We ran r2SCAN meta-GGA on LaTiAl$_4$ (11$\bar{2}$0) (space group #191) (8.9 Å thick layer) and found that its electronic density of states near the Fermi level (within about 0.2 eV) is 0.580 states/eV per atom.
We ran DFT-LDA on Ni3Si (space group Pm-3m) (remark: doubtful) and found that its electronic density of states near the Fermi level (within about 0.4 eV) is 0.534 states/eV per atom.
When the W$_{Nb}$ defect in ZrNbC$_2$ (space group #166) (substituted fraction x = 1/7) is calculated with MACE-MPA-0 (machine-learned potential), the substitution energy E$_{sub}$ is 1.13 eV.
When a 2D sheet of BiSbN$_2$F$_2$ (space group #15) (2L) is calculated with PET-MAD-S 1.6+D3(BJ) (machine-learned potential), the cleavage energy is 0.54 J/m2.
We ran AM05 on the neutral Cu$_{Zr}$ defect in ZrAgCu$_4$ (space group #216) (24 atoms per supercell) and found that its electronic density of states near the Fermi level (within about 0.4 eV) is 0.475 states/eV per atom.
When ordered Ga$_{0.5}$Al$_{0.5}$Sb (space group #160) is calculated with DFT (PBE), the calculated minimum direct energy gap is 0.153 eV.
Experimentally, SnS2 (P-3m1) has an optical gap of 2.29 eV (300 K, piezoreflectance). When SnS$_2$ (space group #227) is calculated with HSE06 hybrid DFT, the calculated VBM–CBM gap is 1.98 eV.
We ran HSE06@PBE on AlB$_2$N$_3$ (010) (space group #8) (4.0 Å thick layer) and found that its ionisation energy is 6.11 eV.
We ran r2SCAN meta-GGA on D019 MoCo$_3$ (0001) (space group #194) (4.1 Å thick layer) (remark: doubtful) and found that its work function φ is 5.00 eV.
When BeCd$_4$Se$_2$Te$_3$ (010) (space group #8) (8.7 Å thick layer) is calculated with DFT (PBEsol), the ionisation energy is 5.51 eV.
When BiSb$_3$Se$_2$Te$_4$ (space group #8) is calculated with PBE+D3(BJ), the calculated E$_{LUMO}$ − E$_{HOMO}$ is 0.088 eV.
We ran DFT (PBEsol) on the (100) surface of RhAuPb4 (space group I422) (13.9 Å film) and found that its electronic density of states near the Fermi level (within about 0.2 eV) is 0.510 states/eV per atom.
Experimentally, SrTiO3 (Pm-3m) has a volume of 11.91 Å³/atom (diffraction). When SrTiO3 (space group P4mm) is calculated with rigid-ion Morse (force field) (remark: doubtful), the mean atomic volume is 12.1 Å³/atom.
When ReTe$_2$ (110) (space group #205) (9.2 Å thick layer) is calculated with DFT (PBEsol), the work function φ is 4.56 eV.
When the (100) surface of TiWO4 (space group I-4m2) (5.8 Å film) is calculated with DFT (PBEsol), the work function φ is 4.17 eV.
We ran DFT (PBE) on the Au$_{Ru}$ defect in Heusler Ru$_2$FeSi (substituted fraction x = 1/16) (remark: doubtful) and found that its net spin magnetization integrated over the cell is 33.05 μB.
When PbSn$_3$O$_8$ (100) (space group #65) (6.8 Å thick layer) is calculated with PBE+D3, the CBM depth below vacuum is 6.53 eV.
We ran r2SCAN meta-GGA on ordered Na$_{0.5}$Li$_{1.5}$CO$_3$ (space group #12) (remark: doubtful) and found that its reciprocal of the direction-averaged inverse hole effective mass is 3.112 m₀.
We ran DFT-LDA on the (110) surface of Fe2PtPd (space group Pmmm) (4.3 Å film) and found that its work function φ is 5.28 eV.
We ran DFT-LDA on a neutral N vacancy (site 3 of 4) in Sn3N4 (space group P31c) (28-atom cell, N-rich) (remark: doubtful: it includes the strain energy of another functional's geometry) and found that its defect formation energy is 2.02 eV.
When a 2D sheet of NiBr$_2$ (space group #166) (3L) is calculated with DFT-LDA, the maximum atom-resolved spin moment is 1.344 μB.
When InGaO$_3$ (0001) (space group #148) (14.1 Å thick layer) is calculated with DFT (PBEsol), the surface energy per unit area is 1.19 J/m2.
When K$_4$ZnCSe (11$\bar{2}$0) (space group #160) (11.1 Å thick layer) is calculated with DFT (PBE) (remark: doubtful), the electronic density of states near the Fermi level (within about 0.2 eV) is 0.230 states/eV per atom.
When the neutral Vac$_{Mo}$ defect (site 2 of 2) in delta-MoN (space group #186) (in the nitrogen-rich limit, using a cell of 32 atoms) is calculated with r2SCAN meta-GGA, the defect formation energy is 0.09 eV.